Computed values

Task: estimate the PBE result for BaIrGe (space group P213).
Answer: net magnetization 0.00 μB per atom

Task: estimate the r2SCAN result for NiPd (space group Fd-3m).
Answer: max. atomic moment 0.95 μB, saturation magnetic polarisation Js 0.51 T, absolute DOS spin polarization at EF 79 % and energetic preference for ferromagnetism over the lowest-lying alternative ordering 52 meV per magnetic atom

Task: estimate the HSE06 result for AlSmO3 perovskite.
Answer: cell volume per atom 10.4 Å3/atom
Measurements on it find a volume of 10.46 Å³/atom (diffraction).

Q: What does r²SCAN+U give for Mn2CrCl6 (space group Pnnm)?
A: The calculated energy band gap is 1.39 eV.